DFT results

Task: estimate the DFT (r2SCAN) result for Pt2Si3C3Sn2 (P3m1, #156).
Answer: near-Fermi-level density of states (DOS, window half-width ≈ 0.2 eV) 0.260 states/eV per atom

Task: estimate the SCAN result for HfTaN2 (P-6m2, #187).
Answer: near-Fermi-level density of states (DOS, window half-width ≈ 0.2 eV) 0.313 states/eV per atom and average electron speed at the Fermi level 5.057 10⁵ m/s

Q: What does DFT-PBEsol give for PtAg3 (Pm-3m, #221) (under biaxial strain of +2.25% in the (001) plane)?
A: The near-Fermi-level density of states (DOS, window half-width ≈ 0.2 eV) is 0.323 states/eV per atom, the average electron speed at the Fermi level is 8.670 10⁵ m/s, the energy relative to the unstrained structure is 5.186 meV atom⁻¹ and the average of the two in-plane principal stresses (tension taken as positive) is 1.949 GPa.

Task: estimate the DFT (r2SCAN) result for a free-standing 2D crystal of WZrTiS6.
Answer: near-Fermi-level density of states (DOS, window half-width ≈ 0.2 eV) 0.594 states/eV per atom

Task: estimate the AM05 result for GeFe2O4 (I-42m, #121) (remark: not the ground state; doubtful: it relaxed to a cell whose proportions differ from the given one's by over 8%).
Answer: near-Fermi-level density of states (DOS, window half-width ≈ 0.2 eV) 0.653 states/eV per atom, spin polarization around the Fermi energy -99.67 % and maximum local spin moment 3.560 Bohr magnetons
Experiment gives GeFe2O4 (Fd-3m) an ordered moment of 3 μB (for Fe, give or take 0.1, in a non-coplanar order with six propagation vectors, by neutron diffraction, on a single crystal).

Q: What does DFT-PBEsol give for ZrSiH3 (Cmcm)?
A: The near-Fermi-level density of states (DOS, window half-width ≈ 0.2 eV) is 0.166 states/eV per atom.

Task: estimate the r2SCAN+rVV10 result for GaAlNSb (P3m1, #156).
Answer: near-Fermi-level density of states (DOS, window half-width ≈ 0.2 eV) 0.323 states/eV per atom

Task: estimate the DFT-PBE result for AgCuAu2Sn2 (Immm, #71) (-1.5% strain applied along the [001] axis).
Answer: near-Fermi-level density of states (DOS, window half-width ≈ 0.2 eV) 0.339 states/eV per atom

Q: What does DFT (LDA) give for Mg2SnHgO4 (R3m, #160) (constrained to the Mg2GeHgO4 lattice)?
A: The near-Fermi-level density of states (DOS, window half-width ≈ 0.2 eV) is 0.198 states/eV per atom.

Q: What does PBE+SOC give for alpha-Sn (Fd-3m)?
A: The near-Fermi-level density of states (DOS, window half-width ≈ 0.2 eV) is 0.065 states/eV per atom.

Task: estimate the DFT (LDA) result for MgCu2 Laves phase (at 5 gigapascals).
Answer: near-Fermi-level density of states (DOS, window half-width ≈ 0.2 eV) 0.405 states/eV per atom

Task: estimate the DFT (LDA) result for Cu3Au (Pm-3m, #221) (constrained to the Ag3Au lattice).
Answer: near-Fermi-level density of states (DOS, window half-width ≈ 0.2 eV) 0.329 states/eV per atom

Task: estimate the LAK result for Fe2PtNi (Pmmm, #47) (under biaxial strain of -0.8% in the (010) plane).
Answer: near-Fermi-level density of states (DOS, window half-width ≈ 0.2 eV) 0.526 states/eV per atom, average electron speed at the Fermi level 5.096 10⁵ m/s, spin polarization around the Fermi energy -52.58 % and maximum local spin moment 3.081 Bohr magnetons

Q: What does DFT-PBEsol give for ZrSe2 (I41/amd, #141)?
A: The near-Fermi-level density of states (DOS, window half-width ≈ 0.2 eV) is 0.118 states/eV per atom and the total-energy difference E − E_P21/c is 77.43 meV atom⁻¹.

Task: estimate the LDA (VWN) result for Ni2Cu3 (C2/m, #12) (remark: doubtful).
Answer: near-Fermi-level density of states (DOS, window half-width ≈ 0.2 eV) 0.720 states/eV per atom

Task: estimate the rev-vdW-DF2 result for WNb2C3 (P-3m1, #164).
Answer: near-Fermi-level density of states (DOS, window half-width ≈ 0.2 eV) 0.415 states/eV per atom

Q: What does DFT (LDA) give for TaMo2 (P-3m1, #164)?
A: The near-Fermi-level density of states (DOS, window half-width ≈ 0.2 eV) is 0.506 states/eV per atom and the average electron speed at the Fermi level is 7.709 10⁵ m/s.

Q: What does DFT-PBE give for FeNiB (Ima2, #46) (under biaxial strain of +3.6% in the (001) plane, other dimensions fixed)?
A: The near-Fermi-level density of states (DOS, window half-width ≈ 0.2 eV) is 0.710 states/eV per atom, the spin polarization around the Fermi energy is -54.76 %, the maximum local spin moment is 2.280 Bohr magnetons, the energy relative to the unstrained structure is 33.65 meV atom⁻¹ and the average of the two in-plane principal stresses (tension taken as positive) is 15.55 GPa.

Q: What does r2SCAN+rVV10 give for HfNb2TiC4 (C2/m, #12) (under biaxial strain of -0.5% in the (100) plane)?
A: The near-Fermi-level density of states (DOS, window half-width ≈ 0.2 eV) is 0.309 states/eV per atom.

Task: estimate the vdW-DF-C09 result for TaNb2B2 (P4/mbm, #127).
Answer: near-Fermi-level density of states (DOS, window half-width ≈ 0.2 eV) 0.272 states/eV per atom

Task: estimate the AM05 result for Ru (at 10 gigapascals).
Answer: near-Fermi-level density of states (DOS, window half-width ≈ 0.2 eV) 0.760 states/eV per atom and average electron speed at the Fermi level 6.816 10⁵ m/s

Q: What does DFT (LDA) give for Ga2SbCl (P-6m2, #187)?
A: The near-Fermi-level density of states (DOS, window half-width ≈ 0.2 eV) is 0.229 states/eV per atom.

Task: estimate the DFT-PBE result for hcp Co (P63/mmc, #194) (under biaxial strain of -1.5% in the (0001) plane).
Answer: near-Fermi-level density of states (DOS, window half-width ≈ 0.2 eV) 0.901 states/eV per atom, average electron speed at the Fermi level 3.398 10⁵ m/s, spin polarization around the Fermi energy -66.26 %, maximum local spin moment 1.583 Bohr magnetons, energy relative to the unstrained structure 7.873 meV atom⁻¹ and average of the two in-plane principal stresses (tension taken as positive) -7.833 GPa
In the lab, unstrained Co (P63/mmc) shows an ordered moment of 1.71 μB (powder, for Co).

Task: estimate the DFT-PBEsol result for HfTiNb2N4 (P2/m, #10) (under biaxial strain of -0.75% in the (001) plane).
Answer: near-Fermi-level density of states (DOS, window half-width ≈ 0.2 eV) 0.400 states/eV per atom, energy relative to the unstrained structure 1.888 meV atom⁻¹ and average of the two in-plane principal stresses (tension taken as positive) -3.719 GPa